We ran DFT-LDA on zinc-blende ZnS [F-43m] and found that its atomic volume is 18.7 A^3/atom. In the lab, it shows a volume of 19.78 Å³/atom (diffraction). When Hf3NbC4 [Pm-3m] is calculated with PET-OMat-S (machine-learned potential), the atomic volume is 12.2 A^3/atom. When Zn2PH [P-6m2] (at 4 GPa) is calculated with r2SCAN meta-GGA, the atomic volume is 15.2 A^3/atom. We ran r2SCAN meta-GGA on PtCu5 [Cmmm] (under uniaxial strain of -2% in the [001] direction) and found that its atomic volume is 12.2 A^3/atom. When SnTiO3 [Amm2] (at 2.5 GPa) is calculated with r2SCAN meta-GGA, the atomic volume is 12.4 A^3/atom. We ran Tersoff (force field) on SiGe [P-6m2] (biaxially strained by -0.5% in the (10-10) plane) and found that its atomic volume is 21.1 A^3/atom. When Ge2ZrTiO6 [R3m] (under uniaxial strain of +1.2% in the [0001] direction) is calculated with DFT (PBEsol), the atomic volume is 13.2 A^3/atom. When CaIrO3 [Cmcm] is calculated with PET-OMat-S (machine-learned potential), the atomic volume is 11.6 A^3/atom. Experimentally, CaIrO3 (Cmcm) has a volume of 11.34 Å³/atom (diffraction). We ran PET-MAD-S 1.6 (machine-learned potential) on RbNb2O5 [Cmmm] (biaxially strained by -2.25% in the (001) plane) and found that its atomic volume is 12.3 A^3/atom. We ran DFT (PBEsol) on SnSi6C7 [R3m] (under uniaxial strain of -0.75% in the [0001] direction) and found that its atomic volume is 11.0 A^3/atom. We ran SevenNet-l3i5 (machine-learned potential) on TaSiC2 [P3m1] (-0.5% biaxial strain in the (10-10) plane) and found that its atomic volume is 12.3 A^3/atom. When FePt2Ni [P4/mmm] is calculated with DFT (PBEsol), the atomic volume is 13.2 A^3/atom. We ran DFT (PBEsol) on CdZnTe2 [P3m1] and found that its atomic volume is 30.8 A^3/atom. We ran CHGNet 0.3.0 (machine-learned potential) on NiAgIn [P3m1] (under uniaxial strain of +1% in the [1-100] direction) and found that its atomic volume is 16.6 A^3/atom. We ran DFT (PBE) on Y3Sc4N7 [Cm] (biaxially strained by -1% in the (001) plane) and found that its atomic volume is 12.7 A^3/atom. When A15 V3Co is calculated with DFT (PBEsol), the atomic volume is 12.1 A^3/atom. We ran DFT (PBEsol) on LiFe6Ga4 [R-3m] and found that its atomic volume is 12.7 A^3/atom. When reidite (ZrSiO4) [I41/a] is calculated with DFT (PBEsol), the atomic volume is 9.8 A^3/atom. Measurements on ZrSiO4 (I41/a) find a volume of 9.81 Å³/atom (diffraction). We ran PET-OMat-S (machine-learned potential) on FeAs2 [Pnnm] and found that its atomic volume is 15.3 A^3/atom. As measured, it has a volume of 15.24 Å³/atom (diffraction). We ran PET-MAD-S 1.6 (machine-learned potential) on TaW [P2/m] (under uniaxial strain of +0.5% in the [100] direction) and found that its atomic volume is 16.9 A^3/atom. We ran DFT (PBE) on In3GaN4 [P3m1] (biaxially strained by +1% in the (0001) plane) and found that its atomic volume is 15.2 A^3/atom. When Mn3SSe2 [C2/m] (biaxially strained by +1.5% in the (010) plane) is calculated with MACE-MPA-0 (machine-learned potential), the atomic volume is 19.5 A^3/atom. When CuCd2GaSe4 [Cm] is calculated with WC, the atomic volume is 25.5 A^3/atom. We ran DFT (PBE) on Na2PrTe2F [Cmmm] and found that its atomic volume is 31.8 A^3/atom. When LiCo6P4 [P-6m2] is calculated with MACE-MPA-0 (machine-learned potential), the atomic volume is 11.2 A^3/atom. When TiVO4 [Pc] is calculated with DFT (PBEsol), the atomic volume is 10.0 A^3/atom. We ran DFT (PBE) on Cr3Si [Fm-3m] (biaxially strained by +1% in the (110) plane) (remark: doubtful) and found that its atomic volume is 11.9 A^3/atom. Experimentally, unstrained Cr3Si (Pm-3n) has a volume of 11.81 Å³/atom (diffraction). When TiO2-II (biaxially strained by -0.5% in the (010) plane) is calculated with Buckingham (force field), the atomic volume is 10.0 A^3/atom. When unstrained TiO2 (P42/mnm) is measured, the volume is 10.38 Å³/atom (diffraction). When Hf2ZrGeO8 [P2] is calculated with DFT (PBEsol), the atomic volume is 13.1 A^3/atom. We ran DFT (PBE) on ZnIn2SnO6 [P-6m2] (at 3 GPa) and found that its atomic volume is 12.9 A^3/atom. When Sn2CO6 [C222] is calculated with DFT (PBE), the atomic volume is 16.7 A^3/atom. We ran GFN1-xTB (tight binding) on Bi3SbTe6 [R3m] (biaxially strained by -3% in the (0001) plane) and found that its atomic volume is 29.4 A^3/atom.